DFT results

With DFT (PBE), we obtain for the (010) facet of ordered Hf$_{0.5}$Zr$_{0.5}$O$_{2}$ (Cmmm) (10.4 Å film) a computed VBM–CBM gap of 2.75 eV.
With r2SCAN meta-GGA, we obtain for double perovskite Ba$_{2}$LiO$_{6}$Re a computed VBM–CBM gap of 2.09 eV.
Calculations on ordered Cd$_{0.75}$Zn$_{0.25}$Te (P-43m) with HSE06@PBE yield a computed VBM–CBM gap of 1.61 eV.
With DFT (PBEsol), we obtain for the (11-20) facet of OSSr$_{2}$ (R-3m) (5.9 Å film) a computed VBM–CBM gap of 1.56 eV.
Calculations on GeTe$_{4}$Zr (Cmc2$_{1}$) with vdW-DF2 yield a computed VBM–CBM gap of 0.24 eV. When it is measured, the band gap is 0.5 eV (photoresponse onset).
Calculations on SSeSn (C2/m) with r2SCAN meta-GGA yield a computed VBM–CBM gap of 0.97 eV. In the lab, SSeSn (alloy, P-3m1) shows a band gap of 1.59 eV (nanostructure, diffuse reflectance).
With DFT-LDA, we obtain for a two-dimensional structure of PtSe$_{4}$Sn (P2/c) (2 layers) a computed VBM–CBM gap of 0.83 eV.
With HSE06@PBE, we obtain for the (0001) surface of alpha-quartz SiO2 (P3221) (7.4 Å film) a computed VBM–CBM gap of 5.32 eV. Experiment gives bulk SiO2 (quartz, P3121) a band gap of 9.0 eV (approximate).
Calculations on the (100) facet of Cs$_{2}$FN (Imm2) (7.4 Å film) with DFT (PBE) yield a computed VBM–CBM gap of 0.74 eV.
Calculations on ordered In$_{0.25}$Al$_{0.75}$As$_{0.5}$P$_{0.5}$ (C2) with HSE06@PBE yield a computed VBM–CBM gap of 2.21 eV.
Calculations on a two-dimensional structure of As$_{2}$Se$_{3}$ (arsenic triselenide) (C2/m) (2 layers) with r2SCAN meta-GGA yield a computed VBM–CBM gap of 0.91 eV. Experiment gives bulk As2Se3 (phase not stated) an optical gap of 1.78 eV (single crystal, 298 K, photon energy where absorption coefficient is 100 cm-1).
With HSE06 hybrid DFT, we obtain for AlIn$_{2}$N$_{6}$Sc$_{3}$ (C2/m) a computed VBM–CBM gap of 2.47 eV.